We ran ωB97X on CsPbBr₃ (R-3c) (+3% biaxial strain in the (0001) plane, other dimensions held) and found that its computed energy gap is 6.76 eV. When HfTiB4 (P6/mmm) (1 + 1 superlattice) is calculated with HSEsol+SOC, the computed energy gap is 0.00 eV. When Sc₂Si₃Ge (R-3m) (on the lattice of Sc2Al3Ge) is calculated with HISS, the computed energy gap is 0.00 eV. When BeZnS₂ (P-4m2) (-1.5% uniaxial strain along [001]) is calculated with DFT-HSE06, the computed energy gap is 4.16 eV. We ran r2SCAN+D3(BJ) on LuBrI₂ (P2₁/m) (-0.75% biaxial strain in the (010) plane) and found that its computed energy gap is 2.89 eV. When sphalerite ZnSe (+1.5% uniaxial strain along [111]) is calculated with GLLB-SC, the computed energy gap is 2.19 eV. In experiments on unstrained ZnSe (F-43m), the band gap is 2.71 eV (direct). We ran DFT-HSE06 on LuSc3S4F4 (I4mm) (+2.25% biaxial strain in the (110) plane, other dimensions held) and found that its computed energy gap is 1.75 eV. We ran BEEF-vdW on Al2Ru (Pmmm) and found that its computed energy gap is 0.00 eV. Measurements on Al2Ru (Fddd) find a band gap of 0.3 eV (polycrystal, 95% dense, Arrhenius fit of resistivity above 500 K). We ran vdW-DF-cx on In4AlPAs4 (Imm2) (remark: doubtful: the gap is so narrow that the bands may be crossed or inverted) and found that its computed energy gap is 0.12 eV. When InGa3N4 (P-43m) (+1% uniaxial strain along [110]) is calculated with CAM-B3LYP, the computed energy gap is 4.98 eV. As measured, In0.25Ga0.75N (alloy, wurtzite, P63mc) has a band gap of 2.71 eV (film, spectroscopic ellipsometry). When Ti₂IrSi₅ (C222) (on the lattice of Ti2IrAl5) is calculated with DFT-HSE06, the computed energy gap is 0.00 eV. We ran DD-RSH-CAM on Zn2SSe (P-4m2) (+0.8% biaxial strain in the (001) plane) and found that its computed energy gap is 3.41 eV. We ran DSH+SOC on Pb5S2Se3 (I4/mmm) (-1.5% biaxial strain in the (001) plane) (remark: doubtful: the gap is so narrow that the bands may be crossed or inverted) and found that its computed energy gap is 0.11 eV. We ran DFT-PBEsol on CdGa₂Se₄ (P-42m) (on the lattice of MgGa2Se4) and found that its computed energy gap is 1.05 eV. Experiment gives unstrained CdGa2Se4 (I-4) a band gap of 2.47 eV (powder, 295 K, diffuse reflectance). When CdMg6S7 (R3m) is calculated with HISS, the computed energy gap is 3.94 eV. We ran optB88-vdW on Sr4Se3Te (I4/mmm) (on the lattice of Ba4Se3Te) and found that its computed energy gap is 2.10 eV.